DFT results

1. Sr$_2$Hf$_3$O$_8$ (C2/m, No. 12): r2SCAN+D3(BJ)-ATM average ε$_∞$ 3.534, static refractive index n(0) averaged over directions 1.880
2. HfZr$_3$Ag$_2$ (P4mm, No. 99): HISS volume per atom 21 A^3/atom
3. HfV$_2$ (I4/mmm, No. 139): LDA volume per atom 15 A^3/atom; vs lab value: HfV2 (Fd-3m): volume = 16.54 Å³/atom (diffraction)
4. La$_4$Ti$_3$O$_{12}$ (R$\bar{3}$, No. 148), biaxial ε$_∥$ = +1.2%, (11$\bar{2}$0) plane: GGA-PBEsol total energy per atom referenced to zero strain 3.066 meV atom⁻¹, avg. in-plane stress (+ = tension) 3.321 GPa